How well do first-principles methods describe K5Li2EuF10 (Pnma)?

Volume
- calculated, DFT (r2SCAN): 14.92 Å³/atom
- measured: 15.18 Å³/atom (295 K, diffraction)